Simulation summary

Compound & Space group & System & Functional & Remark & Result & experimental value \\
\hline
D022 titanium trialuminide & - & -3% isotropic strain within the (001) plane & MACE-MPA-0 (machine-learned potential) & - & volume 15 Å^3/atom & - \\
CoGa3 & P42/mnm & - & PBE & - & volume 16 Å^3/atom & volume = 15.64 Å³/atom (diffraction) \\
orthorhombic CsBaClI₂ & Pmmm & - & RPBE+D3 & doubtful & hole eff. mass (directional harmonic avg.) 0.758 m₀ & - \\
SrTiO3 & P4mm & - & PBE & - & volume 12 Å^3/atom & SrTiO3 (Pm-3m): volume = 11.91 Å³/atom (diffraction) \\
monoclinic CoPtNi₂Si₄ & Pm & +2% axial strain in the [001] direction & MS2 & - & density of states within about 0.2 eV of the Fermi energy 0.272 states/eV per atom & - \\
monoclinic PdPt₃Ge₂Si₂ & Pm & - & PBEsol & - & theoretical density 12.00 g cm⁻³; average distance from each atom to its closest neighbor 2.448 Å; cell parameter a 5.637 Å; b 3.638 Å; lattice parameter c 6.028 Å; β (conventional cell) 90.18 deg & - \\
orthorhombic Ba₂SrTi₃O₉ & Cmmm & -1.2% axial strain in the [100] direction & r2SCAN & - & volume 12 Å^3/atom & - \\
monoclinic Mo₃CrN₄ & C2/m & +1.5% axial strain in the [0001] direction & AM05 & - & density of states within about 0.4 eV of the Fermi energy 0.557 states/eV per atom; maximum site-projected spin moment 0.875 Bohr magnetons & - \\